Computed values

Within r2SCAN+rVV10, MoNi4 intermetallic (I4/m) is found to have a volume per atom of 11.2 Å³ per atom. When it is measured, the volume is 11.66 Å³/atom (diffraction).
Within GGA-PBEsol, CaY2SbN (P4/mmm) is found to have a bulk modulus K of 84 GPa.
Ba2ZnO2I2 (C2/m) was studied in GGA-PBEsol, where its static dielectric constant ε_0 equals 12.2.
Within DFT-LDA, In2GaAs2Sb (P3m1) (-1.6% uniaxial strain along [0001]) is found to have a density of states N(E) averaged over approximately E_F ± 0.2 eV of 0.065 states/eV per atom.
MnRh2Al3 intermetallic (P4/mmm) (+1% biaxial strain in the (110) plane) was studied in r²SCAN, where its a-axis length equals 2.930 Å, its c lattice constant equals 9.467 Å, its crystal density equals 6.985 g/cm3, its mean nearest-neighbour distance equals 2.578 Å, its minimum first-shell coordination distance d_min of Mn equals 2.639 Å and its d_max from Mn to its first coordination shell equals 2.666 Å.
TaMo3 (Cmcm) was studied in r2SCAN+SOC, where its volume per atom equals 16.1 Å³ per atom.
CsClF6 (R-3) (+0.8% biaxial strain in the (0001) plane) was studied in r2SCAN+D3(BJ)-ATM, where its static dielectric constant ε_0 equals 8.4.
Within TM, AlB4N5 (I-4) (+4.5% biaxial strain in the (001) plane, other dimensions held) is found to have a strain energy of 60.18 meV atom⁻¹ and a half-trace of the in-plane stress tensor (compression negative) of 29.85 GPa.
zirconium tantalum carbide (ZrTaC2) (P4mm) was studied in DFT-LDA, where its density of states N(E) averaged over approximately E_F ± 0.4 eV equals 0.282 states/eV per atom.
Within HSE06+BSE, lithium zirconium chloride (Li2ZrCl6) (R-3) is found to have a lowest direct exciton binding energy of 1.901 eV, an E_X (lowest bright state) of 3.392 eV and a BSE refractive index at 589 nm of 1.946.
magnesium cadmium zinc oxide (Mg2CdZnO4) (Amm2) was studied in r²SCAN, where its formation energy from the elements equals -2.09 eV/atom.
Within HSE, cadmium gallium bismuth oxide (CdGa4Bi4O) (R3m) is found to have a calculated energy gap of 0.00 eV.